Si7C in P-43m (-4.5% biaxial strain in the (001) plane, other dimensions held) was studied in DFT (LDA), where its density of states N(E) averaged over approximately EF ± 0.2 eV equals 0.113 states/eV per atom, its strain energy per atom equals 62.33 meV/atom and its average in-plane stress (tensile positive) equals -14.21 GPa.

MgCuO2 in P-6m2 was studied in PBE+U, where its density of states N(E) averaged over approximately EF ± 0.2 eV equals 0.350 states/eV per atom and its mean Fermi velocity ⟨vF⟩ equals 3.373 10⁵ m/s.

Within revTPSS, PbSnSeTe in P4/mmm (-1% biaxial strain in the (001) plane) is found to have a V/N of 30.1 Å3/atom.

Ga3AlN4 in P-43m was studied in GLLB-SC, where its calculated energy gap equals 3.82 eV. When Al0.25Ga0.75N (alloy, amorphous) is measured, the optical gap is 4.1 eV (film, from transmission cutoff near 300 nm, UV-visible transmission).

H3AlO3 in P212121 was studied in DFT (LDA), where its calculated smallest valence-to-conduction band gap at the same k-point equals 5.698 eV.

Within CHGNet 0.3.0 (machine-learned potential), rock-salt tin selenide is found to have an incompressibility of 46 GPa. In experiments on SnSe (GeS-type orthorhombic (Phase I), Pnma), the bulk modulus is 39.8 GPa (powder, 300 K, EOS fit to synchrotron XRD P-V data).

Within Stillinger-Weber (force field), CdZnSe2 in R3m (+1.5% biaxial strain in the (0001) plane) is found to have a frequency of the lowest Γ-point optical mode (negative values denote imaginary frequencies) of 72.21 cm⁻¹.

WMo3S8 in Imm2 (+1.5% biaxial strain in the (010) plane) was studied in vdW-DF-cx, where its calculated energy gap equals 0.70 eV.